DFT results

crystal; symmetry; case; method; remark; result; lab value
GaAlN2; P3m1; -; HSE06@PBE; -; calculated bandgap energy 4.0 eV; -
tetragonal HfVO4; I-4m2; ferromagnetic; DFT (PBEsol); -; maximum local spin moment 0.808 Bohr magnetons; -
trigonal Ga3SbAs2; P3m1; -; DFT (PBE); -; average volume per atom 26 Å³/atom; -
tetragonal Sr2ZrRuO6; P4/mmm; uniaxially strained by -1% along [001]; SevenNet-l3i5 (machine-learned potential); -; "elastic strain energy 1.103 meV atom⁻¹; tension-positive uniaxial stress -2.599 GPa"; -
InGe2SbS5; -; two-dimensional (2D) nanosheet; DFT (PBEsol); -; calculated bandgap energy 0.7 eV; -
IrNi7Si8; Cm; -; PET-OMat-S (machine-learned potential); -; formation energy -0.5 eV per atom; -
CuPt-type InGaP2; -; -; DFT (PBEsol); without LO-TO splitting; highest optical phonon frequency at Γ 352 cm-1; InGaP2 (alloy, F-43m): highest zone-centre phonon 372 cm⁻¹ (infrared transmission)
HfNF; F-43m; -; DFT (LDA); -; bulk modulus K 247 GPa; -
GeBiSbSe4; -; two-dimensional (2D) nanosheet, ε_biax = +1.2% in plane; DFT (LDA); doubtful; work function 5.9 eV; -
monoclinic HfSi5N8; Pm; (001) in-plane biaxial strain of +2.4%; PET-MAD-S 1.6+D3(BJ) (machine-learned potential); -; average volume per atom 12 Å³/atom; -
cubic Zn3O4; Fd-3m; -; SevenNet-0 (machine-learned potential); without LO-TO splitting; highest optical phonon frequency at Γ 560 cm-1; -
orthorhombic WRu3O8; Pmmm; (001) in-plane biaxial strain of +0.5%; TPSS; -; electronic DOS in a window of about ±0.4 eV centered on the Fermi energy 0.720 states/eV per atom; -
monoclinic ZrTi2N3; C2/m; (010) in-plane biaxial strain of +2.4%; TPSS; -; electronic DOS in a window of about ±0.4 eV centered on the Fermi energy 0.416 states/eV per atom; -
CaB6; Pm-3m; -; DFT (r2SCAN); -; bulk modulus K 154 GPa; bulk modulus 170 GPa (powder, synchrotron XRD in a diamond anvil cell at room temperature)
orthorhombic PbGeS2; Pmc21; uniaxially strained by -1.5% along [100]; rev-vdW-DF2; -; electron effective mass m* 0.32 m0; -
rhombohedral Hf3Si3N8; R3; -; r2SCAN+rVV10; doubtful: it includes the strain energy of another functional's geometry; formation energy -1.5 eV per atom; -
monoclinic TiIrPd2Si4; Pm; (001) in-plane biaxial strain of +2%; DFT (r2SCAN); -; electronic DOS in a window of about ±0.2 eV centered on the Fermi energy 0.272 states/eV per atom; -
GeSiO4; Cmmm; -1% biaxial strain in the (001) plane; mBJ; -; electron effective mass m* 0.39 m0; -
tetragonal LiCoF4; I41/amd; -; MACE-MPA-0 (machine-learned potential); -; average volume per atom 13 Å³/atom; LiCoF4 (P21/c): volume 10.65 Å³/atom (diffraction)
Hf2Nb2Si3Ge; Pm; -; DFT (PBEsol); -; formation energy -0.7 eV per atom; -
rhombohedral SnPb4SeTe4; R3m; -; DFT (PBEsol); -; average volume per atom 32 Å³/atom; -
wurtzite AlN; -; uniaxially strained by +0.8% along [11-20]; HSE06@PBE; -; calculated minimum direct energy gap 5.477 eV; unstrained AlN (P63mc): band gap 6.02 eV
In3Al3PAs5; P3m1; -; PET-OMat-S (machine-learned potential); -; "Voigt–Reuss–Hill shear modulus 31.66 GPa; modulus of elasticity (Hill average) 80.35 GPa; elastic stiffness c11 102.1 GPa; elastic stiffness c12 40.45 GPa; elastic stiffness c13 28.96 GPa; elastic stiffness c33 121.0 GPa"; -
Bi2CoFeO6; R3; -; DFT (PBEsol); -; maximum local spin moment 3.643 Bohr magnetons; -